Simulation summary

* CuAlSiTe4 (I-4), -3% biaxial strain in the (001) plane, other dimensions held: M06-HF calculated direct band gap 6.727 eV
* EuAu (Cmcm), +0.8% biaxial strain in the (001) plane: DFT (r2SCAN) electronic density of states near the Fermi level (within about 0.2 eV) 1.181 states/eV per atom, ⟨vF⟩ 2.631 10⁵ m/s, electron spin polarization in an energy window around EF 57.09 %, largest local spin magnetic moment μ_spin 6.562 μ_B, ΔE vs. the undeformed cell 0.435 meV atom⁻¹, average of the two in-plane principal stresses (tension taken as positive) 0.474 GPa
* InCl (Fm-3m): hybrid DFT (HSE06) V/N 34 Å^3/atom [measured: InCl (P213): volume = 29.56 Å³/atom (diffraction)]
* Cu4I3Cl (P-43m, no. 215), -1% isotropic strain within the (001) plane: GFN1-xTB (tight binding) calculated electronic band gap 2.3 eV